Zr-Pt-Ag-Au compound Zr₈Pt₂AgAu in No. 139 by MACE-MPA-0 (machine-learned potential) → volume 20.4 Å³ per atom
Au-Cu-Zn compound AuCu₂Zn in No. 47 by r²SCAN → volume 13.5 Å³ per atom
L10 VPt, (001) biaxial strain, ε = +2% by HSE12s+SOC → volume 14.1 Å³ per atom; vs experimental value: unstrained VPt (P4/mmm): volume = 14.08 Å³/atom (diffraction)
ZrWGe₂Si₂ in No. 12 by GGA-PBEsol → volume 15.6 Å³ per atom
Hg₂SnSiAs₄ in No. 82 by SG4 → volume 25.9 Å³ per atom
Heusler ScCu₂In in No. 225 by PET-MAD-S 1.6 (machine-learned potential) → volume 16.0 Å³ per atom; vs experimental value: volume = 16.09 Å³/atom (diffraction)
Pb2GeSSe2 in Imm2 by GGA-PBEsol → volume 25.2 Å³ per atom
barium cadmium fluoride BaCdF₄ in No. 36 by PET-MAD-S 1.6 (machine-learned potential) → volume 17.0 Å³ per atom
copper zinc hafnium sulfide Cu₂ZnHfS₄ in No. 121, (001) biaxial strain, ε = +1.6% by GGA-PBEsol → volume 19.4 Å³ per atom
Pb2AlTaO6 in Fm-3m, -3% biaxial strain in the (001) plane by WC → volume 11.7 Å³ per atom
Sc2PdAg in Fm-3m by BEEF-vdW → volume 19.5 Å³ per atom
Al₆N₅P in No. 157, (0001) biaxial strain, ε = -1.2% by PET-OMAD-S (machine-learned potential) → volume 11.5 Å³ per atom
mercury zinc sulfide Hg₃Zn₂S₅ in No. 160 by PET-MAD-S 1.6 (machine-learned potential) → volume 23.3 Å³ per atom
Cs2HfBrI5 in I4mm by r²SCAN → volume 44.5 Å³ per atom
CuAu-ordered copper indium disulfide by GGA-PBEsol → volume 20.8 Å³ per atom; vs experimental value: CuInS2 (I-42d): volume = 21.22 Å³/atom (diffraction)
zinc zirconium titanium nitride Zn₃Zr₂TiN₆ in No. 12 by r2SCAN+SOC → volume 11.2 Å³ per atom
zirconium zinc silicide ZrZn₂Si in No. 123 by optB88-vdW → volume 16.1 Å³ per atom
nickel indium fluoride Ni₂InF₈ in No. 12 by rVV10 (remark: not the ground state; doubtful) → volume 12.4 Å³ per atom
In2Ga2P3Sb in Cmm2 by r²SCAN → volume 25.0 Å³ per atom
HfTaGe in Ima2 by GGA-PBEsol → volume 17.5 Å³ per atom
MoP4 in C2/m by GGA-PBEsol → volume 16.0 Å³ per atom
Be₂CdS₂Se in No. 36 by MS-PBEl → volume 18.5 Å³ per atom
zinc lead phosphide ZnPbP₂ in No. 122 by GGA-PBEsol → volume 23.5 Å³ per atom
Sr₂Y₂CuAgSe₆ in No. 38 by HSE06 → volume 25.2 Å³ per atom